GGA-PBEsol predicts that diamond (C) ((110) biaxial strain, ε = -3%) has a calculated minimum direct energy gap of 5.157 eV. As measured, unstrained C (Fd-3m) has a smallest direct gap of 7.3 eV (ultraviolet reflectance with Kramers-Kronig analysis).
r2SCAN meta-GGA predicts that Au1 La1 Si1 Zn2 [#44] (lattice fixed to that of LaAuZn<sub>2</sub>Ge) has a mean density of states in a window of roughly ±0.2 eV centred on E<sub>F</sub> of 0.341 states/eV per atom, a direction-averaged ω<sub>p</sub> of 4.818 eV and an orientation-averaged ρλ product of 15.98 10⁻¹⁶ Ω m².
r2SCAN meta-GGA predicts that Nb4InGa [C2/m] has a formation energy from the elements of -0.1 eV atom⁻¹.
GGA-PBEsol predicts that Mn3Si [P4/mmm] has a formation energy from the elements of -0.3 eV atom⁻¹. Experiment gives Mn3Si (Fm-3m) a formation enthalpy of -137 kJ/mol (298 K).
r²SCAN+D3(BJ) gives Br1 Cl1 Cu1 Li4 N1 [#44] a calculated band gap E<sub>g</sub> of 1.4 eV.
GGA-PBEsol gives C5 Si2 Ti1 V2 [#156] (lattice fixed to that of TiNb<sub>2</sub>Si<sub>2</sub>C<sub>5</sub>) a lowest optical phonon frequency at Γ (imaginary shown as negative) of 79.13 cm⁻¹.
r2SCAN meta-GGA predicts that Ir1 Rh1 Ta1 Zn1 [#119] ([001] axis strained uniaxially by +0.75%) (remark: without LO-TO splitting) has a highest phonon wavenumber at q = 0 (without LO–TO splitting) of 203 cm⁻¹.
r2SCAN meta-GGA predicts that Si3 Sn1 [#187] ([0001] axis strained uniaxially by +0.5%) has a mean strain normal to the load axis of -0.084 %.
GGA-PBEsol gives C4 Cr1 Nb3 [#221] (biaxially strained by +2% in the (001) plane, cell otherwise fixed) a net spin moment of 0.3 Bohr magnetons per atom.
HSE06 hybrid DFT predicts that ZrCu5Sb [P4/mmm] has a lowest optical phonon frequency at Γ (imaginary shown as negative) of 23.63 cm⁻¹.
OFR2 predicts that In1 Ta1 Ti2 [#123] has a mean density of states in a window of roughly ±0.2 eV centred on E<sub>F</sub> of 0.944 states/eV per atom and a Fermi velocity averaged over the Fermi surface of 3.314 10⁵ m/s.
PET-OMat-S (machine-learned potential) predicts that Cd1 Hf1 N2 [#166] ((0001) biaxial strain, ε = +0.8%) has a total energy per atom referenced to zero strain of 2.074 meV per atom and an average in-plane normal stress (+ tensile, − compressive) of 3.212 GPa.
SevenNet-0 (machine-learned potential) predicts that Mg1 Se2 Te2 Zn3 [#156] (biaxially strained by -3.6% in the (0001) plane, cell otherwise fixed) has a lowest optical phonon frequency at Γ (imaginary shown as negative) of 19.91 cm⁻¹.
HSE06 hybrid DFT predicts that Co1 Ir1 Nb1 [#194] (at p = 4 GPa) has a mean density of states in a window of roughly ±0.2 eV centred on E<sub>F</sub> of 0.508 states/eV per atom.
HSE06 hybrid DFT gives In2Al3As5 [R3m] a calculated band gap E<sub>g</sub> of 1.5 eV.
PET-OMAD-S+D3(BJ) (machine-learned potential) gives Ag3 As1 S4 [#31] a lowest optical phonon frequency at Γ (imaginary shown as negative) of 25.34 cm⁻¹.
r2SCAN meta-GGA gives C1 Co1 V2 [#160] a D<sub>calc</sub> of 6.597 g/cm^3, a mean nearest-neighbour distance of 2.136 angstrom, a lattice parameter along the a axis of 2.832 angstrom, a c-axis lattice parameter of 18.79 angstrom and a mean bond length between the Co site and its 12 nearest neighbours of 2.703 angstrom.
GGA-PBEsol predicts that Cl1 H1 K2 O1 [#11] ([001] axis strained uniaxially by +1%) has a static k value of 7.
PET-OMAD-S+D3(BJ) (machine-learned potential) gives I8BrCl3 [P1] a formation energy from the elements of -0.5 eV atom⁻¹.
DFT-LDA predicts that MgAg4Zn2Ga [P4/mmm] (on the lattice of MgPd4Zn2Ga) has a calculated band gap E<sub>g</sub> of 0.0 eV.
r2SCAN meta-GGA gives Al2 Ni5 Pt3 [#6] a D<sub>calc</sub> of 12.39 g/cm^3, a mean nearest-neighbour distance of 2.511 angstrom, a lattice parameter along the a axis of 5.709 angstrom, a b-axis lattice constant of 3.726 angstrom, a c-axis lattice parameter of 5.879 angstrom and a lattice parameter β (conventional cell) of 91.64 deg.
GGA-PBEsol predicts that Bi1 F6 Ga1 [#148] ((11-20) biaxial strain, ε = +0.5%) has a lowest optical phonon frequency at Γ (imaginary shown as negative) of 97.77 cm⁻¹.
HSE06 hybrid DFT gives CaCuAs [P63/mmc] (remark: doubtful) a calculated minimum direct energy gap of 1.370 eV.
DFT-LDA gives Ge5 Si7 [#156] a volume per atom of 20 Å³/atom.
MACE-MPA-0 (machine-learned potential) predicts that In2 N4 Sc1 Y1 [#160] has a volume per atom of 13 Å³/atom.
HISS predicts that K4SiGeP4 [I222] (+1% uniaxial strain along [001]) has a calculated minimum direct energy gap of 2.544 eV.
GGA-PBEsol gives Ba2 O6 Pt1 Zr1 [#225] a VRH Poisson's ratio of 0.275, a longitudinal wave velocity of the polycrystalline aggregate of 6.127 km/s, a speed of sound (shear waves, polycrystal) of 3.413 km/s and an elastic-constant Debye temperature T<sub>D</sub> of 474.1 K.
r²SCAN0 predicts that Cl4 Se1 Te3 Zr2 [#8] (shear strain of +1.5% between the [100] and [010] directions) has a calculated band gap E<sub>g</sub> of 2.3 eV.
HSE06 hybrid DFT predicts that Na3MnH6 [R-3] (-2.4% biaxial strain in the (11-20) plane) (remark: without LO-TO splitting) has a highest phonon wavenumber at q = 0 (without LO–TO splitting) of 1797 cm⁻¹.
GGA-PBEsol gives Ag1 Ca1 Pt1 Sr1 [#5] a volume per atom of 26 Å³/atom.
r2SCAN meta-GGA predicts that Mg3 S7 Zn4 [#160] (lattice fixed to that of Mg<sub>3</sub>Zn<sub>4</sub>Se<sub>7</sub>) has a calculated band gap E<sub>g</sub> of 2.2 eV.
r²SCAN+SOC gives As1 Mg2 N3 [#36] a calculated minimum direct energy gap of 3.432 eV.